Computed values

Crystal; Space group; System; lab value; Functional; Remark; Result
PbSc2TiO6; R32; at 6 GPa; -; DFT-r2SCAN; -; harmonic average of the effective mass of holes over crystal directions 3.996 m_e
1T-platinum diselenide; P-3m1; -; -; MACE-MPA-0 (machine-learned potential); doubtful: it includes the strain energy of another functional's geometry; ΔHf -0.3 eV per atom
ζ-Ta4C3; R-3m; -; -; MACE-MPA-0 (machine-learned potential); -; ΔHf -0.6 eV per atom
gallium-II; I-43d; -1.6% uniaxial strain along [111]; unstrained Ga (Cmcm): volume = 18.68 Å³/atom (257 K, diffraction); DFT-r2SCAN; -; volume per atom 18 Å3/atom
Au2Sn5; I4/mmm; at 8 GPa; -; DFT-PBE; -; volume per atom 22 Å3/atom
ordered Sc0.5In0.5N; P4/mmm; -; -; DFT-PBE; -; average electron effective mass 0.09 m_e
Cd2HgTe3; P3m1; -; -; DFT-PBE; -; volume per atom 36 Å3/atom
LuYAl2O6; Imm2; -; -; DFT-PBEsol; -; volume per atom 10 Å3/atom
Mn2CoPd; P4/mmm; -; -; DFT (LDA); -; "density of states N(E) averaged over approximately EF ± 0.2 eV 0.660 states/eV per atom; Fermi velocity averaged over the Fermi surface 2.981 10⁵ m/s; maximum spin magnetic moment on a single atom 3.382 μB"
ordered Hf0.25Zr0.75O2; P1; -4.5% biaxial strain in the (001) plane; -; DFT-r2SCAN; -; computed smallest valence-to-conduction band gap at the same k-point 4.694 eV
Li8S3O; Pm-3m; +2.25% biaxial strain in the (001) plane; -; DFT-PBE; -; volume per atom 14 Å3/atom
Sn3Pb3C4Ge2; P3m1; at 3 GPa; -; DFT (LDA); -; computed band-gap energy 0.0 eV
Ni3Fe; I4/mmm; -; -; DFT-PBE; doubtful; Fermi velocity averaged over the Fermi surface 2.460 10⁵ m/s
Mg2ZrO4; Imma; +1% uniaxial strain along [010]; -; MACE-MPA-0 (machine-learned potential); -; "strain energy 0.829 meV per atom; uniaxial normal stress (compression negative) 2.165 GPa"
NbAs (niobium arsenide); P63mc; -; -; DFT-r2SCAN; -; "Fermi velocity averaged over the Fermi surface 2.268 10⁵ m/s; E − E(I41md) 806.7 meV per atom"
SnSi3C2Ge2; Pmm2; -; -; DFT-PBEsol; -; density of states N(E) averaged over approximately EF ± 0.2 eV 0.229 states/eV per atom
stannite-type CFTSe; -; +0.5% biaxial strain in the (001) plane; -; DFT-r2SCAN; -; "density of states N(E) averaged over approximately EF ± 0.4 eV 0.250 states/eV per atom; maximum spin magnetic moment on a single atom 3.182 μB"
SnGeSeTe; P4/mmm; -; -; PET-OMAD-S (machine-learned potential); -; "elastic stiffness coefficient c44 11.96 GPa; Poisson's ratio νH in the Hill approximation 0.308; polycrystalline longitudinal sound velocity 3.738 km s⁻¹; transverse elastic wave velocity in the polycrystal 1.967 km s⁻¹; Debye temperature (elastic) 219.7 K"
tetragonal zirconium dioxide; -; +1.12% shear strain between [110] and [001]; unstrained ZrO2 (tetragonal, P42/nmc): band gap = 5.8 eV; DFT-PBEsol; -; computed band-gap energy 4.0 eV
double perovskite barium nickel tungstate; -; -; volume = 13.12 Å³/atom (diffraction); MACE-MPA-0 (machine-learned potential); -; volume per atom 14 Å3/atom
PtSn4; Ccce; -0.75% biaxial strain in the (001) plane; unstrained PtSn4 (Ccce): volume = 23.39 Å³/atom (diffraction); DFT-PBEsol; -; volume per atom 25 Å3/atom
ordered GeTe0.25Se0.75; R3m; -; -; DFT-PBEsol; -; "lattice parameter a 7.965 angstrom; c lattice constant 10.04 angstrom; density ρ 5.914 g/cm^3; average nearest-neighbour interatomic distance 2.678 angstrom; d_min(Ge–first shell) 2.659 angstrom; distance from Ge to its farthest first-shell neighbor 3.043 angstrom"
Ga3AlN4; P3m1; -; -; MACE-MPA-0 (machine-learned potential); without LO-TO splitting; highest Γ-point phonon frequency 744 1/cm
FeGa2Te4; P-42m; -1% biaxial strain in the (001) plane; -; DFT-PBE; -; strain component in the direction normal to (001) 0.980 %